CaCu$_2$Ga$_3$ (P6/mmm); r²SCAN; volume 17 A^3/atom
AuAl (P2$_1$/m); GGA-PBEsol; E$_{form}$ -0.4 eV per atom [observed: AuAl (phase not stated): formation enthalpy = -18.5 kcal/mol (298 K)]
In$_4$Se$_3$S (P6$_3$mc); AMSET without the carriers' screening of phonons (r2SCAN's bands fitted to HSE06's, with spin-orbit coupling); n-type carrier mobility at 900 K computed with AMSET 102 cm²/Vs; n-type PF_max at 900 K calculated with AMSET 5.2 μW/(cm K²); S (AMSET, n$_e$ = 10¹⁹ cm⁻³, T = 900 K) -202 μV/K; ZT at optimal n-type doping (T = 900 K, assumed κ$_L$) 0.37; electron drift mobility along the second-best axis at T = 900 K from AMSET 95 cm²/Vs; electron POP scattering rate at 900 K (undoped crystal) 90.9 per ps
Sr$_4$CaSi$_3$(001) surface (I4/mcm); r²SCAN; E$_{vac}$ − E$_F$ 3.6 eV
Ag2HgSiSe4 (Pmn21); HSE; calculated min. direct gap 1.02 eV; calculated band gap including spin-orbit coupling 1.01 eV; ρ 6.07 g cm⁻³; ΔE vs. competing phases -6 meV/atom
PbGe$_3$(001) surface (P$\bar{4}$m2); r²SCAN; surface energy σ 0.7 J/m2
UNiIr$_2$ (P4/mmm), wavelength: 633, thickness: 10; r2SCAN, from the optical spectrum; Drude plasma energy ħω_p 3.30 eV
Ti2W2C3 (C2/m), (31-1) surface; r²SCAN; E$_{vac}$ − E$_F$ 3.9 eV
1T-TiSe$_2$ (P$\bar{3}$m1); r²SCAN; root mean square Fermi velocity 3.83 10⁵ m/s; plasma frequency along the a axis 2.33 eV; ħω_p,b 2.33 eV; plasma frequency for light polarized along c 1.13 eV; r2SCAN Drude plasma frequency averaged in the layer plane 2.33 eV
NaZn$_2$InTe$_4$ (I$\bar{4}$2m); HSE; calculated min. direct gap 1.84 eV
Mg$_2$ZnBN$_3$ (P6$_3$/mmc); HSE; calculated energy gap 2.1 eV
Ca3Ga2P4 (C2/c); r²SCAN; max. principal κ$_L$ (300 K, BTE, r2SCAN) 2.33 W/m·K
Mg$_3$Ga$_3$Al (Imm2); r²SCAN; net magnetization 0.0 μB per atom
Ti$_4$MoTe$_4$(110) surface (I4/m); GGA-PBEsol; surface energy σ 0.5 J/m2
Sc$_2$Ti$_3$Ge$_4$ (P2$_1$/c); r²SCAN; ρ 5.59 g cm⁻³; ΔE vs. competing phases -47 meV/atom; cohesive energy per atom 5.04 eV per atom; N(E$_F$) 0.64 per eV per atom
Ag2HgSiSe2S2 (C2); an optimally tuned hybrid (PBE-based); optimally tuned α$_{SR}$ 29.7 %; WF spread Ω for the orbital used to tune the hybrid 2.39 Å²
MoTe$_2$O$_7$ (P2$_1$/c); r2SCAN+rVV10; bulk modulus B 38 GPa
MoFeSi (Pnma); r²SCAN; highest magnetic moment on any atom 2.43 μ_B; μ$_{0M}$ 0.00 T; absolute value of the spin polarization at E$_F$ 0.00 %; ferromagnetic stabilization energy relative to the lowest competing magnetic order -31 meV per magnetic atom
Sb$_4$As$_3$ (R$\bar{3}$m); r2SCAN+D4; bulk modulus B 40 GPa
Y5Ge2Sb2 (Cmce); r²SCAN; E$_{form}$ -1.2 eV per atom
AsTeSe$_4$(11$\bar{1}$) surface (C2/m); r2SCAN+rVV10; surface energy σ 0.3 J/m2
MgNiF$_6$ (R$\bar{3}$), temperature: 300, grain: 20; r2SCAN+U+rVV10; r²SCAN+U Boltzmann transport lattice thermal conductivity κ$_{lat}$ along [001] at 300 K 13.92 W/m·K
BiAsO4 (P21/c); r²SCAN; volume 13 A^3/atom [observed: volume = 13.35 Å³/atom (diffraction)]
Gd$_2$Ni$_2$Pb (Cmmm); r²SCAN; volume 21 A^3/atom